Within PBE+D3(BJ), a freestanding sheet of trigonal HfSSe (space group P3m1) (4L) is found to have an ionization energy of 5.67 eV.

rhombohedral ScLaBiFeO6 (space group R3) was studied in AM05+U (remark: not the ground state; doubtful), where its mean electron mass equals 2.41 m_e.

A (110)-oriented surface of monoclinic SrZn2N2 (space group P2/m) (d_slab = 7.6 Å) was studied in r2SCAN+D3(BJ) (remark: doubtful), where its work function equals 3.46 eV.

Within HSE06@PBE, orthorhombic Li4AlTaO6 (space group Amm2) is found to have a calculated band gap of 5.11 eV.

Within revPBE, a neutral F vacancy (site 2 of 3) in InBF4 (space group Pnma) (24-atom cell, from the pure elements) (remark: doubtful: it includes the strain energy of another functional's geometry) is found to have a defect formation energy of 5.69 eV.

A (0001)-oriented surface of rhombohedral InGaO3 (space group R-3) (d_slab = 14.1 Å) was studied in PBE (remark: doubtful: it includes the strain energy of another functional's geometry), where its surface energy equals 1.11 J/m2.

Within r²SCAN, nitrogen replacing carbon (site 2 of 3) in trigonal Sn2Si4C3Ge3 (space group P3m1) (with 16.7% nitrogen) is found to have a calculated gap between filled and empty levels of 0.000 eV.

Measurements on IrMn (P4/mmm) find a volume of 13.53 Å³/atom (diffraction). tetragonal IrMn (space group P4/mmm) was studied in LDA, where its volume equals 12.1 Å³/atom.

Within HSEsol, a freestanding sheet of monoclinic Ga4TeSe3 (space group P2/m) (1L) (remark: doubtful) is found to have an ionization energy of 5.96 eV.

Within r²SCAN, a neutral scandium vacancy in cubic ScNi2 (space group Fd-3m) (24-atom simulation cell) is found to have a density of states within about 0.4 eV of the Fermi level of 0.839 states/eV per atom.

In substituting for Ni in ilmenite NiTiO3 (space group R-3) (1 in 8) was studied in PBEsol (remark: not the ground state), where its substitution energy equals -1.22 eV.

Experimentally, BaTaS3 (P63/mmc) has a volume of 23.31 Å³/atom (diffraction). BaTaS3 (space group P63/mmc) was studied in SevenNet-l3i5 (machine-learned potential), where its volume equals 24.1 Å³/atom.